Calculated properties

Formula	Space group	Case	Functional	Remark	Result	measured
As2Se3	C2/m	+3% biaxial strain in the (100) plane	PBE+D3(BJ)	-	maximum distance from Se to its first-shell neighbors 3.055 Å; lattice strain Δd/d0 of the (100) planes -1.678 %	-
Zr2Al	I4/mcm	-	PBE	-	electronic density of states near the Fermi level (within about 0.2 eV) 1.135 states/eV per atom	-
rutile SnO2	P42/mnm	+1.5% biaxial strain in the (110) plane, other dimensions held	PBEsol	without LO-TO splitting	highest Γ-point phonon frequency 701 cm⁻¹	unstrained SnO2 (rutile (cassiterite), P42/mnm): highest zone-centre phonon = 773 cm⁻¹ (Raman)
Ge3 N8 Zr3	Imm2	ε = +2% along [001], all other strain components zero	PBE	-	mean nearest-neighbour distance 1.992 Å; smallest first-neighbour distance of zirconium 2.060 Å; maximum distance from Zr to its first-shell neighbors 2.308 Å	-